{"formula": "Hg2SeTe", "sg": "I-42d", "xc": "SCAN+rVV10", "atomic volume [A^3/atom]": 31.2}
{"formula": "AlPt4Ti", "sg": "Cmmm, no. 65", "case": "(001) biaxial strain, ε = +2%", "xc": "DFT (r2SCAN)", "atomic volume [A^3/atom]": 15.2}
{"formula": "Ga3ZnCa", "sg": "I-4m2, no. 119", "xc": "DFT (PBEsol)", "atomic volume [A^3/atom]": 18.7}
{"formula": "Ga2NAs", "sg": "Pmc2_1, no. 26", "xc": "DFT (PBEsol)", "atomic volume [A^3/atom]": 16.3}
{"formula": "CsLuTeSe", "sg": "R3m", "xc": "r²SCAN+D3(BJ)-ATM", "atomic volume [A^3/atom]": 34.1}
{"formula": "Hg4MgSTe4", "sg": "Imm2, no. 44", "case": "uniaxial strain ∥ [001]: -3%", "xc": "PBEsol+D3", "atomic volume [A^3/atom]": 30.9}
{"formula": "PbHg3Se4", "sg": "P-43m, no. 215", "xc": "DFT (LDA)", "atomic volume [A^3/atom]": 30.2}
{"formula": "cubic perovskite MoBaO3", "sg": "Pm-3m, no. 221", "case": "uniaxial strain ∥ [001]: +0.5%", "xc": "DFT (r2SCAN)", "atomic volume [A^3/atom]": 13.2}
{"formula": "TiTaNi", "sg": "Fmmm", "xc": "EAM (force field)", "atomic volume [A^3/atom]": 15.3}
{"formula": "Cu5Al3", "sg": "Cmmm", "xc": "DFT (LDA)", "atomic volume [A^3/atom]": 12.0}
{"formula": "LiNaSe", "sg": "R-3m, no. 166", "xc": "DFT (PBEsol)", "atomic volume [A^3/atom]": 20.3}
{"formula": "ε-FeSi", "sg": "P213", "xc": "DFT (LDA)", "atomic volume [A^3/atom]": 10.5}
{"formula": "Cd3STe2", "sg": "Imm2, no. 44", "case": "(001) biaxial strain, ε = -1%", "xc": "AM05", "atomic volume [A^3/atom]": 30.5}
{"formula": "CdSrBaF6", "sg": "Imm2, no. 44", "xc": "DFT (LDA)", "atomic volume [A^3/atom]": 15.3}
{"formula": "LiC2S2", "sg": "C2/m", "xc": "DFT (r2SCAN)", "atomic volume [A^3/atom]": 18.6}
{"formula": "CsAu", "sg": "Fm-3m", "xc": "optPBE-vdW", "atomic volume [A^3/atom]": 49.9, "measured": "CsAu (Pm-3m): volume = 38.71 Å³/atom (diffraction)"}
{"formula": "pyrochlore lutetium titanate", "case": "uniaxial strain ∥ [001]: +0.5%", "xc": "r²SCAN+rVV10+SOC", "atomic volume [A^3/atom]": 11.3}
{"formula": "RuV2Ti", "sg": "F-43m, no. 216", "case": "external pressure of 9 GPa", "xc": "LAK", "atomic volume [A^3/atom]": 13.9}
{"formula": "In2Te", "sg": "Cmcm", "case": "-2% biaxial strain in the (100) plane", "xc": "DFT (PBEsol)", "atomic volume [A^3/atom]": 28.8}
{"formula": "SnGe", "sg": "P-6m2, no. 187", "xc": "PET-OMat-S (machine-learned potential)", "atomic volume [A^3/atom]": 30.0}
{"formula": "VTiHfN3", "sg": "P3m1, no. 156", "case": "(0001) biaxial strain, ε = +1.6%", "xc": "DFT (r2SCAN)", "atomic volume [A^3/atom]": 10.1}
{"formula": "ZrAl2", "sg": "P6/mmm", "xc": "DFT (LDA)", "atomic volume [A^3/atom]": 17.2}
{"formula": "MoHf2N3", "sg": "Immm, no. 71", "xc": "HSE03+SOC", "atomic volume [A^3/atom]": 11.1}
{"formula": "Mg4CdS2Se3", "sg": "R3m, no. 160", "xc": "r²SCAN+rVV10", "atomic volume [A^3/atom]": 25.1}
{"formula": "V3NbPt4", "sg": "I4/mmm, no. 139", "xc": "r²SCAN+D3(BJ)", "atomic volume [A^3/atom]": 14.4}
{"formula": "Al7P2Sb5", "sg": "R3m, no. 160", "xc": "DFT (r2SCAN)", "atomic volume [A^3/atom]": 26.8}
{"formula": "TiMoGe2Si2", "sg": "Amm2", "xc": "hybrid DFT (HSE06)", "atomic volume [A^3/atom]": 14.4}
{"formula": "AuCaO2", "sg": "C2/m, no. 12", "xc": "vdW-DF2", "atomic volume [A^3/atom]": 15.1}
{"formula": "L11 PtCu", "sg": "R-3m", "case": "+3% biaxial strain in the (11-20) plane", "xc": "HSE03", "atomic volume [A^3/atom]": 14.3}
{"formula": "lanthanum oxybromide", "sg": "P4/nmm, no. 129", "xc": "DFT (r2SCAN)", "atomic volume [A^3/atom]": 21.9, "measured": "volume = 21.07 Å³/atom (diffraction)"}
{"formula": "Ir4Ni2AlIn5", "sg": "I4/mmm", "xc": "HSEsol", "atomic volume [A^3/atom]": 15.2}
{"formula": "NbWSe3Te", "sg": "P3m1", "xc": "r²SCAN+D3(BJ)", "atomic volume [A^3/atom]": 22.5}